Calculated properties

| compound | space group | case | method | atomic volume [A^3/atom] | experimental value |
|---|---|---|---|---|---|
| CsF₅Sn | C2/m | - | r2SCAN meta-GGA | 18.1 | - |
| Hf₂TaTc | P4mm | - | r2SCAN+rVV10 | 18.6 | - |
| CoN₂W | P6₃mc | NSP calculation | r2SCAN meta-GGA | 9.8 | - |
| IK₂Tl | R3̄m | - | HSE06 hybrid DFT | 45.0 | - |
| MoNiO₅P | C2/c | - | r2SCAN+U | 11.6 | - |
| CoFe₄Ni₄S₈ | F4̄3m | - | DFT (PBE) | 14.1 | - |
| Br₄CoLi₂ | Cmmm | - | r2SCAN+rVV10 | 22.2 | - |
| Mo₂O₈Tc | C2/m | - | HSE06+D3 | 13.7 | - |
| B₂Mn₃O₁₂Si₃ | Ia3̄d | - | r2SCAN+U | 8.9 | - |
| Li₃Ni₈O₂₀Si₄ | P1̄ | - | r2SCAN+U | 9.1 | - |
| V2Mo3Zn8Al7 | I4/mmm | - | r2SCAN meta-GGA | 14.2 | - |
| KLi3TiS4 | P-43m | - | r2SCANh | 25.4 | - |
| UO₂(OH)₂·H₂O | Cc | - | r2SCAN+rVV10 | 11.3 | - |
| IrP₃Si₃ | Cm | - | r2SCAN meta-GGA | 16.7 | - |
| AuKO | I4/mmm | - | r2SCAN meta-GGA | 21.6 | - |
| Na₂O₄S-III | - | - | DFT (PBE) | 13.1 | volume = 12.57 Å³/atom (diffraction) |
| O₆PdTa₂ | P4₂/mnm | - | r2SCAN meta-GGA | 12.1 | - |
| CuLiLu₂Te₄ | P3m1 | - | r2SCAN meta-GGA | 28.8 | - |
| Be₂CoV | I4/mmm | NSP calculation | r2SCAN meta-GGA | 9.6 | - |
| BNdRe₂Si₂ | P4/mmm | - | r2SCAN meta-GGA | 15.8 | - |
| CsAuS2 | P4/mbm | - | r2SCAN meta-GGA | 29.6 | - |
| Br₅PdRb₂ | P4/mmm | - | HSEsol | 34.4 | - |
| AcO₆Ra₂Ta | C2/m | - | r2SCAN meta-GGA | 17.4 | - |
| ZnSbF7 | Imma | - | r2SCAN meta-GGA | 15.8 | - |
| USbTe | P4/nmm | - | r2SCAN meta-GGA | 29.4 | volume = 28.15 Å³/atom (diffraction) |
| CsOH·4H2O | Amm2 | - | r2SCAN+rVV10 | 9.1 | - |
| Ba₄I₅Sb | Immm | - | r2SCAN+rVV10 | 47.8 | - |
| Cs2CrF4 | P4/mmm | - | HSE06 hybrid DFT | 25.7 | - |
| CuSTl | P2₁3 | - | r2SCAN+rVV10 | 20.8 | - |
| ClO₂PbTl | C2/m | - | HSE06 hybrid DFT | 20.9 | - |
| Ba₂BiEuO₆ | R3̄ | - | r2SCAN+rVV10 | 16.1 | - |
| BaCoF₄ | I4₁/a | - | r2SCAN+U | 16.7 | BaCoF4 (Cmc21): volume = 15.02 Å³/atom (diffraction) |